compound  symmetry  system  theory  remark  result  lab value
In2Ga2BAs5  I-4m2  bismuth atom occupying an arsenic lattice site (next to 4 Ga), sublattice concentration 1/25  AM05  doubtful: it includes the strain energy of another functional's geometry  substitutional energy 1.19 eV  -
Cs4BeP2  R-3m  (11-20) face, 12.0 Å thin film  DFT (r2SCAN)  -  electron affinity (EA) 1.23 eV  -
Ta2NbN3  P63/mmc  neutral nitrogen vacancy (next to 6 Ta), 48 atoms per supercell, pure elements as reference  DFT (r2SCAN)  -  formation enthalpy 3.52 eV  -
Heusler ErAg2In  -  -  PET-OMat-S (machine-learned potential)  -  mean atomic volume 21.0 Å³/atom  volume 20.37 Å³/atom (diffraction)
Ru2CuZn9  P4/mmm  neutral Ru-on-Zn antisite (site 3 of 4), 48-atom cell  DFT (PBEsol)  -  density of states within about 0.4 eV of the Fermi energy 0.499 states/eV per atom  -
W2S3Te  C2/m  sheet, 1 layer  rev-vdW-DF2  doubtful  electron effective mass m* 0.49 m₀  -
Au3SnBi3  -  (10-11) surface slab, slab thickness of about 14 Å, surface indexed in the ordered cell  HSEsol  -  density of states within about 0.2 eV of the Fermi energy 0.344 states/eV per atom  -
TaIr  Pmma  Sb substituting for Ta (site 1 of 2), 1 in 12  r2SCAN+rVV10+SOC  -  density of states within about 0.4 eV of the Fermi energy 0.708 states/eV per atom  -
ZrSc3Co8Al4  Pm-3m  -  DFT (PBEsol)  -  formation energy per atom -0.46 eV/atom  -
In3P2Sb  Cmc21  (110) surface, 4.2 Å film  DFT (LDA)  doubtful: it includes the strain energy of another functional's geometry  specific surface energy 0.50 J/m2  -
ordered Cs0.5K0.5InI2  P2/m  neutral indium vacancy (site 2 of 2), 32 atoms per supercell, pure elements as reference  DFT (PBEsol)  -  formation enthalpy 0.92 eV  -
MnPt5As  P4/mmm  -  DFT (LDA)  -  magnetization M 0.63 μ_B/atom  saturation moment per atom 0.5059 μB (tetragonal MgPt5As-type, powder, 1.8 K, field-dependent magnetisation)
wolframite-type ScTaO4  -  -  DFT (r2SCAN)  -  unit-cell edge length a 4.816 Å; unit cell dimension b 5.703 Å; unit cell dimension c 5.125 Å; calculated density 6.842 g/cc; mean NN distance 1.957 Å; lattice parameter β (conventional cell) 91.43 °  -
BiAlB2O6  C2  -  DFT (PBEsol)  -  bulk modulus B 30 GPa  -
YHOSe  P21/m  (100) face, 10.3 Å thin film  DFT (r2SCAN)  -  specific surface energy 0.54 J/m2  -
Cs2RuO2Cl4  I4/mmm  (101) surface, 11.6 Å film  r2SCAN+rVV10  -  specific surface energy 0.14 J/m2  -
Zr2TaSi2  P4/mbm  (100) surface, 17.1 Å film  vdW-DF-C09  -  density of states within about 0.2 eV of the Fermi energy 0.710 states/eV per atom  -
Hf3Se2  I4/mmm  isolated sheet, 2-layer slab  optB88-vdW  doubtful  work function Φ 4.26 eV  -
Ta2CSe2  C2/m  -  r2SCAN+D3(BJ)  -  unit-cell edge length a 5.751 Å; unit cell dimension b 3.320 Å; unit cell dimension c 9.247 Å; calculated density 10.22 g/cc; mean NN distance 2.383 Å; mean interatomic distance between tantalum and its 3 nearest neighbouring atoms 2.234 Å  -
Mg3InAlO6  R3m  neutral Mg vacancy (site 3 of 3), 33-atom cell, from the pure elements  MACE-MPA-0 (machine-learned potential)  -  formation enthalpy 6.42 eV  -
ordered RhZn2Ge0.5Si0.5  P-6m2  platinum atom occupying a rhodium lattice site (next to 3 Ge and 8 Zn), sublattice concentration 1/8  DFT (r2SCAN)  -  density of states within about 0.4 eV of the Fermi energy 0.168 states/eV per atom  -
Sc2Mn2CSi2  I4/mmm  (100) face, 5.7 Å thin film  PBEsol+DMFT  -  maximum dynamically screened moment of a d shell in the paramagnetic state 2.661 μ_B; max. d-shell μ_inst 3.032 μ_B  -
EuNiSi2  Cmcm  (001) face, 8.0 Å thin film  hybrid DFT (HSE06)  not the ground state  work function Φ 4.05 eV  -
B1 HfC  -  silver atom occupying a hafnium lattice site, sublattice concentration 1/16  hybrid DFT (HSE06)  doubtful: it includes the strain energy of another functional's geometry  substitutional energy 8.11 eV  -